First-principles data

crystal; space group; system; functional; remark; formation energy per atom [eV atom⁻¹]; lab value
CePdGa6; P4/mmm, #123; -; MACE-MPA-0 (machine-learned potential); -; -0.49; -
ThCo2H2; P6/mmm, #191; -; DFT (r2SCAN); -; -0.16; -
Co2CrSi; Fm-3m; -; DFT (PBE); -; -0.31; -
zircon-type ScPO4; I4_1/amd, #141; -; DFT (PBE); doubtful: it includes the strain energy of another functional's geometry; -2.82; -
CSi11; Cm, #8; -; RPBE; doubtful: it includes the strain energy of another functional's geometry; 0.16; -
Ta5Nb5Si6; I-4, #82; -; MACE-MPA-0 (machine-learned potential); -; -0.67; -
HgPdSi2; Cmcm, #63; -; DFT (r2SCAN); doubtful: it includes the strain energy of another functional's geometry; 0.07; -
beta-Sn3N4; -; starting from the P63/m structure; MACE-MPA-0 (machine-learned potential); -; 0.24; -
Sc3HfCu8; R3m; -; BLYP; doubtful: it includes the strain energy of another functional's geometry; -0.19; -
Pb2ZrNbO6; I4mm, #107; -; PW91; doubtful: it includes the strain energy of another functional's geometry; -2.29; -
La2SbO2; I4/mmm, #139; -; MACE-MPA-0 (machine-learned potential); -; -2.84; -
In2VCS; P-6m2; -; DFT (PBE); -; 0.20; -
Zn6SSe5; P3m1, #156; -; vdW-DF-cx; -; -0.63; -
LiLa2TaO6; P2_1/c, #14; -; DFT (PBE); doubtful: it includes the strain energy of another functional's geometry; -3.12; -
SnGePb; Imm2, #44; -; AM05; doubtful: it includes the strain energy of another functional's geometry; 0.18; -
isoferroplatinum (FePt3); -; -; DFT (r2SCAN); "not the ground state; doubtful: it includes the strain energy of another functional's geometry"; -0.29; formation enthalpy = -82.78 kJ/mol (high-temperature direct synthesis calorimetry)